Calculated properties

ordered Cd0.5Hg0.25Zn0.25S [Pm] (+1.5% (001) biaxial strain) was studied in r²SCAN, where its maximum first-shell Hg–neighbour separation r_max equals 2.571 angstrom and its out-of-plane strain normal to (001) equals -1.643 %.
Cu3TeO3F3 [R3] was studied in GGA-PBEsol, where its formation enthalpy equals -1.03 eV/atom.
Within GGA-PBEsol, SnGaFe6 [P4/mmm] is found to have a magnetic moment of 1.51 Bohr magnetons per atom.
Within r²SCAN, Cr3Au [Pm-3n] (on the lattice of V3Au) is found to have a magnetic moment of 0.78 Bohr magnetons per atom.
CrSbF6 [R-3] (on the lattice of MoSbF6) was studied in PBEsol+U, where its magnetic moment equals 0.38 Bohr magnetons per atom.
Within HSE, Gd2CN2O2 [P-3m1] (-0.75% biaxial strain in the (0001) plane) is found to have an electron effective mass m* of 0.75 mₑ.
ordered ZnAs0.75P1.25 [P1] was studied in GGA-PBEsol, where its m_h* (harmonic average over directions) equals 0.477 mₑ.
Within rev-vdW-DF2, rock-salt InSe [Fm-3m] is found to have an electronic DOS in a window of about ±0.2 eV centered on the Fermi energy of 0.513 states/eV per atom and a mean carrier speed at the Fermi energy of 8.202 10⁵ m/s.
ordered In0.125Ga0.375Al0.5As [C2] (under 4.5 GPa) was studied in GGA-PBEsol, where its m_h* (harmonic average over directions) equals 0.183 mₑ.
PtCs2F6 [Fm-3m] was studied in HSE, where its calculated direct gap E_g,dir equals 4.934 eV.
Within HSE06+D3, bcc Ar (under 2 GPa) is found to have a calculated direct gap E_g,dir of 10.57 eV. In experiments on Ar (solid, Fm-3m) at ambient pressure, the band gap is 14.3 eV (solid, not at room temperature).
Within MACE-MPA-0+D3(BJ) (machine-learned potential), Bi2Sb4SeTe8 [Cm] (+1.2% (001) biaxial strain) is found to have an average volume per atom of 32.1 Å³ per atom.
Al3In3PSb5 [Pmm2] (at the lattice parameters of In3Ga3PSb5) was studied in HSE, where its electronic DOS in a window of about ±0.4 eV centered on the Fermi energy equals 0.328 states/eV per atom.
Ti4CO2N [P4/mmm] was studied in r²SCAN, where its average volume per atom equals 9.8 Å³ per atom.
TlSe-type In0.5Ga0.5Se [I4/mcm] (+2.4% [110] uniaxial strain, lateral dimensions fixed) was studied in HISS, where its calculated direct gap E_g,dir equals 0.521 eV, its elastic strain energy equals 1.981 meV/atom and its uniaxial normal stress (compression negative) equals 0.994 GPa.
Within SevenNet-0 (machine-learned potential), Ba3Hf2S7 [I4/mmm] (+2.4% shear strain between [110] and [001]) is found to have an elastic strain energy of 0.924 meV/atom and a τ_shear of 0.457 GPa.
Within PET-OMat-S (machine-learned potential), Y2Al3 [Cmcm] (on the lattice of Y2Ga3) is found to have a G_Hill of 38.61 GPa, a modulus of elasticity (Hill average) of 98.41 GPa, a Poisson's ratio from the Hill-averaged bulk and shear moduli of 0.274, a polycrystalline P-wave velocity of 5.697 km s⁻¹, a polycrystalline shear wave velocity of 3.177 km s⁻¹ and a Debye temperature (elastic) of 373.2 K.
Within r²SCAN, Zn3Ir4Si [I4/mmm] is found to have a bulk modulus B_0 of 250 GPa.
NbZrSr2O6 [I4/m] was studied in SevenNet-0 (machine-learned potential), where its average volume per atom equals 14.0 Å³ per atom.
Sn2MnZr6 [P-62m] was studied in GGA-PBEsol, where its formation enthalpy equals -0.42 eV/atom.
Within r²SCAN, Al4Cu3IrTa4 [Amm2] (under 10 GPa) is found to have an average volume per atom of 14.0 Å³ per atom.
ZnPbTe2 [R-3m] (under 1 GPa) was studied in r²SCAN, where its electronic DOS in a window of about ±0.2 eV centered on the Fermi energy equals 0.119 states/eV per atom.
Within TPSS, WAs [Pnma] (at the lattice parameters of WP) is found to have an electronic DOS in a window of about ±0.2 eV centered on the Fermi energy of 0.364 states/eV per atom.
HfTe [P4/nmm] (+3.6% equibiaxial strain in (001), other strain components zero) was studied in HSE06+D3(BJ) (remark: doubtful: it relaxed to a cell whose proportions differ from the given one's by over 8%), where its calculated E_g equals 0.00 eV.
FeNaO3 [R-3] was studied in LAK, where its largest local spin magnetic moment μ_spin equals 2.649 μ_B.
Within HSE, Ag2LiCl3 [Cmmm] is found to have an absorption edge at α = 10 μm⁻¹ of 4.989 eV, a spectral reflectance at 589 nm of 10.42 %, a refractive index at a wavelength of 589 nm of 1.954, an absorption index k at 589 nm of 0.000, a refractive index at a wavelength of 193 nm of 2.321 and an absorption index k at 193 nm of 1.060.
Au2Nb3 [I4/mmm] (+1.5% [001] uniaxial strain) was studied in PET-OMAD-S (machine-learned potential), where its elastic strain energy equals 2.144 meV/atom and its uniaxial normal stress (compression negative) equals 2.604 GPa.
Within LDA+U, C3H6CrN2O6 [P2_1/m] is found to have a calculated E_g of 1.44 eV.
Na3PSe4 [Pmn2_1] was studied in M06, where its calculated E_g equals 3.59 eV.
Within r²SCAN, Ba2SiS4 [Ama2] (on the lattice of Sr2SiS4) is found to have an electron effective mass m* of 0.87 mₑ.
Within HSE, β-V2Zn2O7 is found to have an average volume per atom of 12.6 Å³ per atom. As measured, V2Zn2O7 (C2/m) has a volume of 12.71 Å³/atom (diffraction).
Within rVV10, ordered Sn0.5Ge0.5Se0.5Te0.5 [R3m] is found to have a bulk modulus B_0 of 35 GPa.